Computed values

Crystal & Symmetry & Functional & Result & lab value \\
\hline
ordered Mg$_{0.5}$Hg$_{0.5}$O & R$\bar{3}$m & HSE06 & theoretical minimum vertical gap between the valence and conduction bands 3.68 eV & - \\
Li2Ni(CO3)2 & P21/c & HSE06 & theoretical minimum vertical gap between the valence and conduction bands 6.02 eV & - \\
strontium aluminum oxide (Sr$_{3}$Al$_{2}$O$_{6}$) & C2/c & HSE06 & theoretical minimum vertical gap between the valence and conduction bands 4.56 eV & Sr3Al2O6 (Pa-3): band gap = 6.3 eV \\
MoTeSe & P$\bar{3}$m1 & HSE06 & theoretical minimum vertical gap between the valence and conduction bands 1.63 eV & - \\
CuVAs$_{2}$S$_{6}$ & P1 & HSE06 & theoretical minimum vertical gap between the valence and conduction bands 1.76 eV & - \\
ZrNCl & R$\bar{3}$m & HSE06 & theoretical minimum vertical gap between the valence and conduction bands 3.18 eV; theoretical band gap with SOC 2.73 eV & smallest direct gap = 3.4 eV (at an unstated temperature, by optical absorption), band gap = 2.5 eV \\
zirconium molybdenum oxide (Zr$_{2}$MoO$_{6}$) & P$\bar{1}$ & HSE06 & theoretical minimum vertical gap between the valence and conduction bands 1.88 eV; crystal density 6.17 g cm⁻³ & - \\
lithium copper indium selenide (LiCuIn$_{2}$Se$_{4}$) & I$\bar{4}$ & HSE06 & theoretical minimum vertical gap between the valence and conduction bands 1.53 eV & LiCuIn2Se4 (alloy, I-42d): band gap = 1.5 eV \\
cubic double perovskite Ba$_{2}$YNbO$_{6}$ & - & HSE06 & theoretical minimum vertical gap between the valence and conduction bands 4.50 eV & band gap = 3.8 eV (powder, diffuse reflectance) \\
Ba$_{7}$Hf(BO$_{3}$)$_{6}$ & R$\bar{3}$ & HSE06 & theoretical minimum vertical gap between the valence and conduction bands 6.06 eV & - \\
KCaAsO4 & Cmcm & HSE06 & theoretical minimum vertical gap between the valence and conduction bands 5.76 eV & - \\
OsGa2 & Fddd & HSE06 & theoretical minimum vertical gap between the valence and conduction bands 1.58 eV; theoretical band gap with SOC 1.21 eV & - \\
CuMnTeO$_{6}$ & Pc & HSE06 & theoretical minimum vertical gap between the valence and conduction bands 1.53 eV & - \\
ordered In$_{0.25}$Al$_{0.75}$N & Cm & HSE06 & theoretical minimum vertical gap between the valence and conduction bands 3.50 eV & - \\
Li$_{2}$PdP$_{2}$O$_{7}$ & Imma & HSE06 & theoretical minimum vertical gap between the valence and conduction bands 3.16 eV; crystal density 3.19 g cm⁻³; energy above the convex hull of competing phases -20 meV atom⁻¹ & - \\
rubidium strontium iodide (RbSrI$_{3}$) & Cmcm & HSE06 & theoretical minimum vertical gap between the valence and conduction bands 4.84 eV & - \\